* β-GaS (P63/mmc): vdW-DF3-opt2 compression modulus 35 GPa [experiment: bulk modulus = 37 GPa]
* Ag₂PdO₂ (silver palladium oxide) (Immm): DFT-LDA enthalpy of formation -0.3 eV atom⁻¹
* TaMn₂ Laves phase: BLYP (remark: in its own antiferromagnetic order) total magnetic moment per atom 0.0 Bohr magnetons per atom
* matlockite-type bismuth oxyiodide: r2SCAN0 unit-cell edge length a 3.976 Å, unit-cell edge length c 9.589 Å [experiment: a = 4.02, c = 9.16 Å (E0_1 type)]
* Pd-Al compound Pd₂Al (Pnma): revPBE volume 15 Å³/atom
* α-cesium chloride: r2SCAN meta-GGA enthalpy of formation -2.2 eV atom⁻¹ [experiment: formation enthalpy = -443.04 kJ/mol (298 K)]
* cubic Laves phase ScIr₂: PBE0 volume 16 Å³/atom [experiment: volume = 16.53 Å³/atom (diffraction)]
* Tl₂CeP₂S₇ (P2₁/c): HSEsol μ_spin(Ce) 0.98 μB
* 1T-zirconium disulfide: rVV10 volume 23 Å³/atom
* scheelite SrWO4 (I41/a): r2SCAN0 (remark: the highest of several in any direction) zone-center LO phonon frequency 940 cm-1
* thallium(I) sulfide (Tl₂S) (R3), r2SCAN+rVV10 optimized structure: PBE0 calculated direct gap E_g^dir 2.08 eV [experiment: band gap = 1.12 eV (anti-CdI2-type superstructure, optical absorption)]
* K₂EuSiSe₅ (P2₁/c): DFT (PBE) unit-cell edge length a 11.779 Å, cell parameter along the b axis 10.019 Å, unit-cell edge length c 8.980 Å, crystallographic angle β 90.76 degrees
* 2H-aluminum nitride: HSE06 hybrid DFT (remark: of the electrons alone, at long wavelengths) RI 2.04, birefringence 0.0436 [experiment: refractive index = 2.15 (infrared)]
* sodium metaborate (NaBO₂) (R3̄c): r2SCAN meta-GGA unit-cell edge length a 11.882 Å, unit-cell edge length c 6.364 Å [experiment: a = 11.925, c = 6.439 Å (X-ray diffraction)]
* rocksalt europium sulfide: BLYP (remark: the same as its TO mode, since it is a metal in this method) zone-center LO phonon frequency 170 cm-1 [experiment: zone-centre LO phonon = 266.5 cm⁻¹ (cubic, IR measurement)]
* Fe3Al2Si3O12 (Ia-3d): BEEF-vdW μ_spin(Fe) 3.49 μB